{"compound": "KNd2NbO6", "space_group": "#12", "method": "r2SCAN+rVV10", "compression modulus [GPa]": 115}
{"compound": "Rh7Zn", "space_group": "#225", "method": "DFT-r2SCAN", "compression modulus [GPa]": 259}
{"compound": "Ti2CuSb3", "space_group": "#115", "method": "DFT-r2SCAN", "compression modulus [GPa]": 101}
{"compound": "Ba8MnNb7O28", "space_group": "Cm", "method": "DFT-r2SCAN", "compression modulus [GPa]": 50}
{"compound": "Zr3Al", "space_group": "P63/mmc", "method": "DFT-r2SCAN", "compression modulus [GPa]": 102}
{"compound": "Li4Ni3Ti3Sb2O16", "space_group": "#1", "method": "r2SCAN+U", "compression modulus [GPa]": 117}
{"compound": "YZr5N4", "space_group": "#12", "method": "DFT-r2SCAN", "compression modulus [GPa]": 178}
{"compound": "Sc3NiSi2", "space_group": "#62", "method": "DFT-r2SCAN", "compression modulus [GPa]": 97}
{"compound": "ordered Ag2ZnSn0.125Si0.875O4", "space_group": "#1", "method": "DFT-r2SCAN", "compression modulus [GPa]": 110}
{"compound": "Ti3MoRh", "space_group": "Cmcm", "method": "DFT-r2SCAN", "compression modulus [GPa]": 140}
{"compound": "Fe3Al2Si4", "space_group": "#63", "method": "DFT-r2SCAN", "compression modulus [GPa]": 191}
{"compound": "Ti3GaO", "space_group": "#221", "method": "DFT-r2SCAN", "compression modulus [GPa]": 144}
{"compound": "Y2Co3Si", "space_group": "#166", "method": "DFT-r2SCAN", "compression modulus [GPa]": 115}
{"compound": "Ba6Cd2In", "space_group": "#69", "method": "DFT-r2SCAN", "compression modulus [GPa]": 15}
{"compound": "Y2Zn5Al3", "space_group": "#72", "method": "DFT-r2SCAN", "compression modulus [GPa]": 85}
{"compound": "SrCaYBiO6", "space_group": "#2", "method": "DFT-r2SCAN", "compression modulus [GPa]": 132}
{"compound": "MgRh3In3", "space_group": "#166", "method": "r2SCAN+rVV10", "compression modulus [GPa]": 138}
{"compound": "Cu5Si2", "space_group": "C2/m", "method": "DFT-r2SCAN", "compression modulus [GPa]": 157}
{"compound": "Hf2Ge", "space_group": "I4/mcm", "method": "DFT-PBEsol", "compression modulus [GPa]": 143}
{"compound": "erbium orthovanadate", "space_group": "#88", "method": "r2SCAN+rVV10", "compression modulus [GPa]": 171, "experiment": "bulk modulus 146 GPa (single crystal, single-crystal XRD in helium)"}
{"compound": "Sr3IrO6", "space_group": "#14", "method": "DFT-r2SCAN", "compression modulus [GPa]": 115}
{"compound": "Pd6PtIn", "space_group": "#12", "method": "DFT-r2SCAN", "compression modulus [GPa]": 183}
{"compound": "Ca3NdMn4O12", "space_group": "#6", "method": "DFT-r2SCAN", "compression modulus [GPa]": 195}
{"compound": "La3Pd2Cu3", "space_group": "#63", "method": "DFT-r2SCAN", "compression modulus [GPa]": 64}